DFT results

At the GGA-PBEsol level, HgGe2SnSe4 (Cmmm) shows a density of states within about 0.2 eV of the Fermi level of 0.204 states/eV per atom. According to MS-B86bl, cubic Pt$_7$Pb (Fm-3m) (remark: doubtful: the average over energy may be far from the value at the Fermi level itself, and can even change the other way) has a density of states within about 0.2 eV of the Fermi level of 1.147 states/eV per atom. According to HSE06 hybrid DFT, tetragonal MnCoGe (I4mm) (remark: doubtful: it relaxed to a cell whose proportions differ from the given one's by over 8%) has a density of states within about 0.2 eV of the Fermi level of 0.161 states/eV per atom, a spin polarisation near the Fermi level of 43.30 % and a largest spin moment on one atom of 4.142 μB. When MnCoGe (hexagonal Ni2In-type, P63/mmc) is measured, the ordered moment is 2.4 μB (for Mn, NMR). At the HSE06 hybrid DFT level, rhombohedral Ta$_2$GaC (R-3m) shows a density of states within about 0.2 eV of the Fermi level of 0.382 states/eV per atom, a mean Fermi velocity of 5.980 10⁵ m/s, a shear modulus (Hill average) of 61.49 GPa, a Young's modulus (Hill average) of 166.5 GPa, an elastic constant C11 of 347.9 GPa and an elastic constant C12 of 114.4 GPa. At the HSE06 hybrid DFT level, TiW3C2N2 (P3m1) (on the lattice of CrW3C2N2) shows a density of states within about 0.2 eV of the Fermi level of 0.201 states/eV per atom, a spin polarisation near the Fermi level of -2.89 % and a largest spin moment on one atom of 0.497 μB. According to HSE03+SOC, trigonal W$_2$MoCo$_2$Si$_4$ (P3m1) has a density of states within about 0.2 eV of the Fermi level of 0.243 states/eV per atom. At the GGA-PBEsol level, tetragonal VMo$_2$SiN$_2$ (P4mm) shows a density of states within about 0.2 eV of the Fermi level of 0.636 states/eV per atom. At the r2SCAN+SOC level, tetragonal Hf$_3$MoC$_4$ (I4/mmm) shows a density of states within about 0.2 eV of the Fermi level of 0.331 states/eV per atom. According to WC, Ti5Pd (P4/mmm) (+1.6% uniaxial strain along [001]) has a density of states within about 0.2 eV of the Fermi level of 1.284 states/eV per atom. According to GGA-PBEsol, tetragonal FePd$_4$Ni$_4$ (I4/mmm) (-1.5% biaxial strain parallel to (110)) has a density of states within about 0.2 eV of the Fermi level of 1.023 states/eV per atom, a spin polarisation near the Fermi level of -67.20 %, a largest spin moment on one atom of 3.070 μB, an energy relative to the unstrained cell of 4.500 meV/atom and a mean in-plane stress, positive in tension of -3.931 GPa. According to GFN1-xTB (tight binding), tetragonal germanium carbide (GeC) (P-4m2) has a density of states within about 0.2 eV of the Fermi level of 0.296 states/eV per atom. At the DFT-LDA level, tetragonal IrAl$_8$ (I4/mmm) shows a density of states within about 0.2 eV of the Fermi level of 0.442 states/eV per atom. At the TM level, tetragonal LiNi$_2$Al (P4/mmm) shows a density of states within about 0.2 eV of the Fermi level of 0.425 states/eV per atom and a mean Fermi velocity of 4.588 10⁵ m/s. According to TASK, cubic GdPd$_3$B (Pm-3m) has a density of states within about 0.2 eV of the Fermi level of 0.552 states/eV per atom, a spin polarisation near the Fermi level of -1.45 % and a largest spin moment on one atom of 6.803 μB. At the r2SCAN meta-GGA level, cubic manganese aluminum (MnAl) (Pm-3m) (uniaxially strained by +1.5% along [111], zero transverse strain) shows a density of states within about 0.2 eV of the Fermi level of 0.507 states/eV per atom, a mean Fermi velocity of 5.671 10⁵ m/s, a spin polarisation near the Fermi level of -37.35 % and a largest spin moment on one atom of 3.212 μB. When unstrained MnAl (τ, P4/mmm) is measured, the ordered moment is 1.94 μB (for Mn). According to GGA-PBEsol, Hf2Fe7 (C2/m) (remark: doubtful) has a density of states within about 0.2 eV of the Fermi level of 0.912 states/eV per atom.